Computed values

## Na2KCsS2 in No. 99
MS0 results
calculated band gap: 3.17 eV

## Hf2SiGe in No. 31
PBEsol results
bulk elastic modulus: 150 GPa

## InGd2CaS in No. 123
MS0 results
remark: not the ground state
electronic density of states near the Fermi level (within about 0.2 eV): 0.400 states/eV per atom
spin polarisation of the electronic states near the Fermi level: 44.20 %
maximum atom-resolved spin moment: 7.045 μ_B

## CuLuS2 in No. 113
PET-OMAD-S (machine-learned potential) results
V/N: 18.7 Å³/atom
experimental value: CuLuS2 (Pnma): volume = 20.06 Å³/atom (diffraction)

## AlBN2 in No. 26, -1% biaxial strain in the (001) plane
CHGNet 0.3.0 (machine-learned potential) results
energy difference ΔE with respect to the unstrained lattice: 2.138 meV atom⁻¹
direction-averaged in-plane stress σip (positive for tension): -4.026 GPa

## Al3GaN4 in No. 38
HSE06 results
calculated smallest direct gap: 4.502 eV
experimental value: Al0.75Ga0.25N (alloy, wurtzite, P63mc): band gap = 5.25 eV (film, 300 K, deep-UV photoluminescence)

## Li3Sc3Ag3Al2Ga in Imm2, +0.5% biaxial strain in the (001) plane
PBEsol results
lowest q = 0 optical phonon frequency ν_opt (minus sign if imaginary): 70.39 cm^-1

## CdNaRbF6 in No. 149, +4.5% shear strain between [11-20] and [0001]
CHGNet 0.3.0 (machine-learned potential) results
energy difference ΔE with respect to the unstrained lattice: 0.929 meV atom⁻¹
τ: 0.341 GPa

## PtIn2 in Fm-3m, +2.25% uniaxial strain along [110]
rVV10 results
lowest q = 0 optical phonon frequency ν_opt (minus sign if imaginary): 115.9 cm^-1

## ScCdCuS3 in No. 8
PBEsol results
Debye temperature ΘD from the average sound velocity: 220.2 K

## C15 Co2Ti in No. 227
TPSS results
electronic density of states near the Fermi level (within about 0.2 eV): 1.389 states/eV per atom

## Cd2Ba2P2O in No. 139
HSE06 results
second-order elastic constant C33: 76.72 GPa
second-order elastic constant C44: 19.12 GPa
Poisson's ratio (Hill): 0.270
longitudinal acoustic velocity (polycrystalline average): 3.958 km/s
vt (polycrystal): 2.223 km/s
Debye temperature ΘD from the average sound velocity: 253.5 K

## Nb3Co2Cu in P-3m1, +2% uniaxial strain along [11-20], other dimensions held
MACE-MPA-0 (machine-learned potential) results
energy difference ΔE with respect to the unstrained lattice: 4.696 meV atom⁻¹
σ_uniaxial (tensile > 0): 5.085 GPa

## Al4CuPtZr2 in No. 38
PBEsol results
electronic density of states near the Fermi level (within about 0.2 eV): 0.553 states/eV per atom
G_Hill: 66.58 GPa
VRH Young's modulus: 171.9 GPa
Poisson's ratio (Hill): 0.291
longitudinal acoustic velocity (polycrystalline average): 5.704 km/s
vt (polycrystal): 3.099 km/s

## V3Ba2O9 in No. 4, +1.5% uniaxial strain along [001]
r2SCAN results
d_max from V to its first coordination shell: 1.827 Å

## cubic cesium lead fluoride in No. 221
r2SCAN results
calculated band gap: 3.18 eV

## AgAs2F12 in No. 2
rVV10 results
electronic density of states near the Fermi level (within about 0.4 eV): 0.225 states/eV per atom
G_Hill: 8.37 GPa
VRH Young's modulus: 21.96 GPa
highest Gamma-point phonon wavenumber of the calculated cell: 694.3 cm^-1
Poisson's ratio (Hill): 0.312

## RbK3SeTe in No. 160
LDA results
formation energy referenced to the R-3m phases of Rb4SeTe and K4SeTe: 0.521 meV atom⁻¹

## magnesium selenide in No. 160, -1.6% uniaxial strain along [1-100]
r2SCAN results
energy difference ΔE with respect to the unstrained lattice: 1.082 meV atom⁻¹
σ_uniaxial (tensile > 0): -0.773 GPa

## Be2AsP7 in No. 1
r2SCAN results
E_form: -0.14 eV/atom

## MgLu2GeO6 in R3
PBEsol results
G_Hill: 77.74 GPa
VRH Young's modulus: 195.8 GPa
second-order elastic constant C11: 298.9 GPa
second-order elastic constant C12: 138.0 GPa
second-order elastic constant C13: 69.45 GPa

## InMgZr2 in No. 139
r2SCAN results
phonon-limited basal-plane resistivity at 300 K: 26.33 μΩ·cm
phonon resistivity ρph parallel to c at T = 300 K: 63.51 μΩ·cm
EPC constant λ: 0.497
mean free path le of conduction electrons at 300 K: 4.654 nm

## TiNb2C3 in No. 71
SOGGA results
E_form: -0.76 eV/atom

## PbCaSO6 in No. 149
PET-MAD-S 1.6 (machine-learned potential) results
remark: without LO-TO splitting
ω_max(Γ): 713 cm^-1

## Na4Br3F in No. 221
SCAN+rVV10 results
E_form: -2.06 eV/atom

## Au2PtTi in No. 123
PET-OMat-S (machine-learned potential) results
second-order elastic constant C44: 51.60 GPa
Poisson's ratio (Hill): 0.403
longitudinal acoustic velocity (polycrystalline average): 3.680 km/s
vt (polycrystal): 1.484 km/s
Debye temperature ΘD from the average sound velocity: 195.8 K

## CdCuAgSiSe4 in No. 82, on the lattice of AgCuZnSiSe4
r²SCAN+D3(BJ)-ATM results
calculated band gap: 0.99 eV

## tetragonal hafnium oxide, -1.5% biaxial strain in the (110) plane
LDA+SOC results
energy difference ΔE with respect to the unstrained lattice: 8.241 meV atom⁻¹
direction-averaged in-plane stress σip (positive for tension): -8.120 GPa

## NbW3 in Immm, at 8 GPa
r2SCAN results
electronic density of states near the Fermi level (within about 0.2 eV): 0.365 states/eV per atom
Fermi velocity averaged over the Fermi surface: 8.205 10⁵ m/s

## zirconium carbosulfide MAX phase in No. 194, +1.5% biaxial strain in the (10-10) plane
r2SCAN results
bulk resistivity at room temperature: 17.6 μΩ·cm
experimental value: unstrained Zr2CS (211 MAX phase, hexagonal, P63/mmc): resistivity = 176 μΩ cm (ceramic, 99.2% dense, 293.15 K, four-probe)

## Mo3Ta2W in No. 35
HSE12s results
calculated band gap: 0.00 eV

## Cu2Sc2Ba3O5S2 in No. 139, -0.75% uniaxial strain along [001]
r²SCAN+D3(BJ)-ATM results
remark: without LO-TO splitting
ω_max(Γ): 726 cm^-1